We ran PBEsol on InAs on Ga2In2PAs3 at +1.75% strain, cation first and found that its magnitude of the barrier-layer strain ε_b is 2.72 %.
When YAP (YAlO₃) is calculated with HSE06, the theoretical bandgap is 7.36 eV.
In the lab, LaMg2 (Fd-3m) shows a density of 3.677 g/cm³. When C15 LaMg2 [Fd-3m] is calculated with r2SCAN, the density is 3.67 g/cc, the energy above the lowest-energy combination of other phases is -7 meV atom⁻¹, the atomisation energy per atom is 2.60 eV atom⁻¹ and the total DOS at the Fermi energy is 0.74 per eV per atom.
When Si with 5×10¹⁶ cm⁻³ Bi at −0.2% strain is calculated with effective-mass theory with HSE06 parameters and dopant level, the impurity binding energy is 47.8 meV and the ⟨r²⟩^(1/2) is 2.42 nm.
When silicon containing 10^17.3 Be atoms/cm³ and 10^16 P atoms/cm³, heat-treated at 600 °C following growth in a 10^−4 bar hydrogen ambient at 1100 °C is calculated with r2SCAN (remark: in holes, at the solubility limit), the log₁₀(doping limit/cm⁻³) is 16.86.
When the calcium copper silicide Ca₂CuSi [Amm2, #38] is calculated with r2SCAN, the volume per atom is 24.1 Å³/atom.
We ran PBE on YAg (B₂) with Ag richness of 0.2 and found that its average work function Φ_avg is 3.23 eV and its average surface stress f is 0.776 N/m.
When the nickel beryllium carbide Ni₂Be₄C [I4/mmm, #139] is calculated with r2SCAN, the theoretical bandgap is 0.00 eV.
When Ca₃Si₂P₂N₈ [P-4, #81] is calculated with PBEsol ΔSCF, scaled to measurement, the estimated lowest 4f→5d absorption energy of Ce³⁺ is 2.74 eV.
When Y₂Ni₂In intermetallic [Cmmm, #65] is calculated with r2SCAN, the net magnetic moment μ is 0.00 μ_B/atom.
We ran r2SCAN+rVV10 on the mercury zinc oxide HgZnO₂ [P6₃/mmc, #194] and found that its theoretical bandgap is 1.04 eV.
We ran r2SCAN+rVV10 on the (21-30) surface plane of thorium telluride ThTe [P-6m2, #187] and found that its E_surf is 1.14 J m⁻².
We ran r2SCAN+U on the lead manganese oxide Pb₂MnO₆ [P312, #149] and found that its max. atomic moment is 2.63 Bohr magnetons, its J_s is 0.00 T and its energy gain of the FM state over the most stable alternative spin configuration is -6 meV per magnetic atom.
We ran r2SCAN on the calcium rhodium germanide CaRh₂Ge₂ [I4/mmm, #139] and found that its heat of formation is -0.87 eV atom⁻¹.
We ran r2SCAN on 4H-SiC with aluminum and germanium doping concentrations of 10^17.6 and 10^19.8 cm^-3, respectively, grown at 1400 °C and anion share 1 (remark: an upper limit) and found that its compensating charge density (log10 of the value in cm⁻³) is 12.
When SnEt2(NMe2)2, 200 °C is calculated with B3LYP-D3(BJ) saddle energies with OrbMol vibrations in transition-state theory and a hole-coating simulation, the log₁₀ of the saturation dose for coating the hole, in Pa·s is 1.52.